- iodargyrite (AgI): r²SCAN0 calculated least direct gap 3.49 eV; vs lab value: band gap = 2.8 eV
- Nb$_{2}$CaO$_{6}$ (Pbcn, no. 60): PBE0 calculated least direct gap 6.31 eV
- Hg$_{3}$Cs$_{2}$S$_{4}$ (Ibam, no. 72), r2SCAN+rVV10 optimized structure: QSGW with the vertex calculated least direct gap 3.56 eV; vs lab value: band gap = 2.81 eV (direct)
- orpiment (As$_{2}$S$_{3}$): BEEF-vdW calculated least direct gap 2.35 eV; vs lab value: As2S3 (phase not stated): smallest direct gap = 2.9 eV (single crystal, optical absorption and reflectivity)
- KTA (KTiO$_{5}$As): GGA-PBEsol calculated least direct gap 3.21 eV; vs lab value: optical gap = 3.15 eV (along c, polarized transmission)
- rutile ZnF2 (P42/mnm): r²SCANh calculated least direct gap 5.55 eV; vs lab value: band gap = 7.0 eV
- AlCaSiN$_{3}$ (Cc, no. 9), with r2SCAN cell and atomic positions: DD-r²SCANH calculated least direct gap 5.62 eV; vs lab value: AlCaSiN3 (alloy, Cmc21): band gap = 5.0 eV
- LiH (Fm-3m): r²SCAN+D4 calculated least direct gap 3.62 eV
- gamma-Ge$_{3}$N$_{4}$ (Fd$\bar{3}$m, no. 227), with r2SCAN cell and atomic positions: DD-r²SCANH with spin-orbit coupling calculated least direct gap 3.82 eV
- Pb$_{2}$VO$_{8}$Se$_{2}$Cl (P2$_{1}$, no. 4): AM05 calculated least direct gap 1.61 eV
- KYTe$_{2}$O$_{6}$ (Pnma, no. 62): PBE0 calculated least direct gap 5.15 eV
- eskolaite (Cr$_{2}$O$_{3}$), using the r2SCAN+U-optimized structure: r²SCANh calculated least direct gap 4.03 eV; vs lab value: Cr2O3 (corundum, R-3c): smallest direct gap = 3.2 eV (film, 300 K, UV-Vis-IR absorption)
- brannerite-type V$_{2}$MgO$_{6}$: B3LYP (remark: it relaxed far from the starting structure) calculated least direct gap 4.64 eV
- GaF$_{3}$ (R$\bar{3}$c, no. 167), with r2SCAN cell and atomic positions: r²SCANh calculated least direct gap 7.40 eV; vs lab value: band gap = 9.8 eV
- alpha-Cd3P2 (P42/nmc): r²SCANh calculated least direct gap 0.84 eV; vs lab value: band gap = 0.5 eV
- K2B4O7 (P-1): B3LYP calculated least direct gap 6.74 eV
- tremolite Ca$_{2}$Mg$_{5}$Si$_{8}$O$_{24}$H$_{2}$: B3LYP calculated least direct gap 7.08 eV
- AsI$_{3}$ (R$\bar{3}$, no. 148): HSE calculated least direct gap 3.19 eV
- InBiBa$_{2}$Se$_{5}$ (Cmc2$_{1}$, no. 36): HSE06, corrected for spin-orbit coupling calculated least direct gap 1.97 eV
- EuCd₂P₂ (P3̄m1, no. 164): r²SCAN0 calculated least direct gap 1.90 eV; vs lab value: band gap = 1.23 eV (4 K, infrared transmission edge)
- CuF (F-43m): HSE06+D3 calculated least direct gap 0.42 eV
- CdNa$_{2}$Ge$_{2}$Se$_{6}$ (Cc, no. 9): r²SCAN0 calculated least direct gap 3.46 eV
- zincblende CuCl (F$\bar{4}$3m, no. 216), with r2SCAN cell and atomic positions: LC-ωPBE calculated least direct gap 7.57 eV; vs lab value: band gap = 3.4 eV (direct)
- cubic TiBaO$_{3}$ (Pm$\bar{3}$m, no. 221): rev-vdW-DF2 calculated least direct gap 1.90 eV; vs lab value: band gap = 3.41 eV (thermal gap from high-temperature equilibrium conductivity (above 600 C), conductivity minimum vs PO2)
- Cs2ZnSn3Se8 (P212121), on the r2SCAN+rVV10 structure: HLE17 calculated least direct gap 1.51 eV; vs lab value: band gap = 2.12 eV (orthorhombic)
- VAgK$_{2}$S$_{4}$ (Fddd, no. 70), r2SCAN+rVV10 optimized structure: DD-r²SCANH with spin-orbit coupling calculated least direct gap 3.06 eV
- CsScSe$_{2}$O$_{6}$ (Pnma, no. 62), with r2SCAN cell and atomic positions: G₀W₀@PBE calculated least direct gap 7.01 eV; vs lab value: optical gap = 5.2 eV (298 K, UV-vis diffuse reflectance)
- scheelite WCaO$_{4}$: HSE calculated least direct gap 5.83 eV
- perovskite ZrBaS$_{3}$ (Pnma, no. 62), r2SCAN+rVV10 optimized structure: HSE calculated least direct gap 1.80 eV; vs lab value: band gap = 1.92 eV (single crystal, 295 K, band-to-band photoluminescence)
- perovskite FeDyO$_{3}$: B3LYP (remark: 4f levels left out) calculated least direct gap 3.54 eV; vs lab value: FeDyO3 (Pnma): band gap = 2.1 eV (nanostructure)
- wurtzite-derived Zn$_{2}$PN$_{3}$, with r2SCAN cell and atomic positions: r²SCANh calculated least direct gap 4.71 eV
- SnZrS$_{3}$ (Pnma, no. 62): LDA calculated least direct gap 0.64 eV; vs lab value: band gap = 1.21 eV (powder, optical measurement)